formula; space group; theory; result; observed
TiV3Ga2C2; #156; r2SCAN; "real part of the relative permittivity at 633 nm 7.5; imaginary permittivity ε″ at 633 nm 19"; -
Nb2SnB; P63/mmc; r2SCAN; formation energy from the elements -0.48 eV/atom; -
Ca2Ag4Zn5; #69; r2SCAN; "reflectivity at 450 nm 64 %; reflectivity at 550 nm 68 %; reflectivity at 633 nm 69 %; reflectivity at 650 nm 69 %"; -
TaMnSi; #38; r2SCAN; magnetic moment per atom 0.00 μ_B/atom; -
Rb2CuScBr6; #225; r2SCAN+rVV10 shifted to the HSE06 gap; "direct-transition absorption onset at α = 10 × 10⁴ cm⁻¹ 3.68 eV; direct-transition absorption coefficient α(589 nm) 0.00 per μm; ideal solar cell efficiency for a 0.5 μm thick absorber with direct absorption only 0.9 %"; -
LiCu2Se2; #164; r2SCAN; volume per atom 17.5 Å3/atom; -
Hf2V3Si4; #14; r2SCAN; calculated band gap in the presence of spin-orbit coupling 0.00 eV; -
MnCuZnGa; #47; r2SCAN; "reflectivity at 450 nm 55 %; reflectivity at 550 nm 59 %; reflectivity at 633 nm 61 %; reflectivity at 650 nm 61 %"; -
Ca2FeReO6; #14; r2SCAN+U shifted to the HSE06 gap; "refractive index n (λ → ∞) 3.15; high-frequency dielectric constant ε_∞ 9.90; long-wavelength refractive-index anisotropy 0.254; Δn at 589 nm 0.417; direct-transition absorption onset at α = 1 × 10⁴ cm⁻¹ 1.03 eV; calculated E_onset − E_g 0.17 eV"; -
VMo2Rh3; #65; r2SCAN; "real part of the relative permittivity at 633 nm -5.4; imaginary permittivity ε″ at 633 nm 46"; -
Ac2O2(CN2); #164; r2SCAN; "O NQCC (absolute value) 0.228 MHz; O NQR frequency ν_NQR (highest line) 0.068 MHz; principal EFG component V_zz at the N site 1.35 ×10²¹ V/m²; asymmetry parameter of the electric field gradient at N 0.00; N NQCC (absolute value) 0.668 MHz; N NQR frequency ν_NQR (highest line) 0.501 MHz"; -
V2O3(OH); Pm; r2SCAN+U shifted to the HSE06 gap; "calculated E_onset − E_g 0.07 eV; direct-transition absorption onset at α = 10 × 10⁴ cm⁻¹ 2.14 eV; direct-transition absorption coefficient α(589 nm) 5.1 per μm; ideal solar cell efficiency for a 0.5 μm thick absorber with direct absorption only 24.1 %"; -
Ba2ScMoO6; #136; r2SCAN+U; spontaneous magnetization 0.085 T; -
MnOF; #166; r2SCAN+U; "in-plane (ab) hole effective mass 1.6 m0; hole mass parallel to the c-axis 12 m0"; -
Zr4N5; #87; r2SCAN; "stiffness matrix element C11 365 GPa; stiffness matrix element C12 65.6 GPa; stiffness matrix element C13 163 GPa; stiffness matrix element C33 421 GPa; stiffness matrix element C44 129 GPa; stiffness matrix element C66 146 GPa"; -
Sc2Rh3Ga2; #12; r2SCAN; "volume-normalised absorption cross-section of a small spherical particle in water over 400–700 nm 15 μm²/μm³; volume-normalised absorption cross-section of a small spherical particle in water over 700–1350 nm 5.5 μm²/μm³"; -
CaHfGe2O7; #5; r2SCAN; valence-band separation E_v1 − E_v2 0.16 eV; -
Ce2ZrGeN5; #36; r2SCAN; magnetic moment per atom 0.02 μ_B/atom; -
LaGaTeO6; #163; r2SCAN; "Ga 4p orbital occupancy per atom 0.7; occupied Ga 4p band centre relative to the VBM -3.26 eV; Te 5s orbital occupancy per atom 0.7; occupied Te 5s band centre relative to the VBM -8.72 eV; Te 5p orbital occupancy per atom 1.2; occupied Te 5p band centre relative to the VBM -4.75 eV"; -
metacinnabar (HgS); -; GW (G₀W₀@HSE06); "calculated minimum direct band gap 0.48 eV; spectral weight of the quasiparticle peak at the VBM 0.71; Z_CBM 0.75"; HgS (F-43m): optical gap 0.54 eV (film, absorption edge from transmission and reflection)
Sc5Ag3; #193; r2SCAN; "unscreened Drude ħω_p 2.02 eV; minimum unscreened plasma energy over polarizations 1.92 eV; lowest-energy plasmon 11.08 eV; plasmonic quality factor −ε_1/ε_2 at 633 nm 0.30; α_s (opaque sample) 42 %; visible light transmission (VLT) through a 10 nm film 35 %"; -
9R Na; R-3m; r2SCAN; "stiffness matrix element C11 11.7 GPa; stiffness matrix element C12 7.5 GPa; stiffness matrix element C13 3.6 GPa; stiffness matrix element C33 15.9 GPa; stiffness matrix element C44 2.7 GPa; stiffness matrix element C14 0.8 GPa"; -
Gd2O2IBr; P4mm; r2SCAN+rVV10; m_e* 5.00 m0; -
MoPdPt; Pmmn; r2SCAN; "average Bader volume per Mo atom 13.1 Å3; average Bader volume per Pd atom 15.2 Å3; average Bader volume per Pt atom 16.6 Å3"; -
TaSe5; Cmcm; HSE06; calculated bandgap 0.00 eV; -
BaPt4B4; #87; r2SCAN; "color coordinate L* 77; CIELAB red-green coordinate a* 0.00; CIE 1976 b* coordinate 1; CIELAB chroma C* 1"; -
LaY2Pt4; #71; r2SCAN; "interband ε_2 at 0.5 eV 57; interband ε_2 at 0.75 eV 40; interband ε_2 at 1 eV 29; interband ε_2 at 1.25 eV 17; interband ε_2 at 1.5 eV 14; interband ε_2 at 2 eV 15"; -
Pd5Al6; #71; r2SCAN; formation energy from the elements -0.83 eV/atom; -
La6Sb3P2Te; #12; r2SCAN+rVV10; N_5p(E_F) of Te in states/(eV·Te atom) 0.042; -
YRuGe2; #71; r2SCAN; density of states at the Fermi energy 0.57 per eV per atom; -
MgSbAsO6; #163; r2SCAN; "stiffness matrix element C11 338 GPa; stiffness matrix element C12 140 GPa; stiffness matrix element C13 58.1 GPa; stiffness matrix element C33 171 GPa; stiffness matrix element C44 60.4 GPa; stiffness matrix element C15 -5.2 GPa"; -
CsRbAuSb; #11; r2SCAN+rVV10 shifted to the HSE06 gap; "calculated E_onset − E_g 0.11 eV; direct-transition absorption onset at α = 10 × 10⁴ cm⁻¹ 2.30 eV; direct-transition absorption coefficient α(589 nm) 6.3 per μm; ideal solar cell efficiency for a 0.5 μm thick absorber with direct absorption only 26.3 %"; -